Simulation summary

compound; space group; case; method; remark; result; measured
Ir2CoSi6; P-3m1; -; RPBE; doubtful: it includes the strain energy of another functional's geometry; formation energy from the elements -0.41 eV per atom; -
gold (Au); -; -; PBEsol; -; volume 17.0 Å³/atom; volume 16.96 Å³/atom (diffraction)
Ni3Pt4Fe; P4mm; -; EAM (force field); -; lowest zone-center optical phonon frequency (negative if imaginary) 90.34 1/cm; -
CuAl2; I4/mmm; pressure: 3 GPa; PBEsol; without LO-TO splitting; highest-frequency Γ mode without LO–TO splitting 293 1/cm; -
BiCd2AsS6; P-31c; -; PBE; -; volume 25.7 Å³/atom; -
GeSb2Se2Te2; -; sheet; r2SCAN; doubtful; EA 3.95 eV; -
niobium (Nb); -; pressure: 10 GPa; SevenNet-0 (machine-learned potential); -; volume 17.4 Å³/atom; Nb (Im-3m) at ambient pressure: volume 17.98 Å³/atom (diffraction)
β-CdAu; -; -0.5% (110) biaxial strain; PET-OMAD-S (machine-learned potential); -; "E(ε) − E(0) 0.412 meV atom⁻¹; average of the two in-plane principal stresses (tension taken as positive) -0.740 GPa"; -
SnCsClI2; Pmmm; +0.5% (001) biaxial strain; SevenNet-0 (machine-learned potential); -; "E(ε) − E(0) 0.180 meV atom⁻¹; average of the two in-plane principal stresses (tension taken as positive) 0.129 GPa"; -
ScBP2; Cm; -; MACE-MPA-0 (machine-learned potential); -; B0 75 GPa; -
Ga4P2AsSb; R3m; -; PBEsol; -; volume 22.8 Å³/atom; -
NiAs-type iron telluride; -; uniaxial strain ∥ [0001]: -0.5%; r2SCAN; -; "density of states within about 0.2 eV of the Fermi energy 0.819 states/eV per atom; mean Fermi velocity ⟨vF⟩ 3.413 10⁵ m/s; spin polarization near the Fermi level -36.12 %; maximum atom-resolved spin moment 2.213 μB"; unstrained FeTe (P4/nmm): ordered moment 2.3 μB (for Fe, approximate)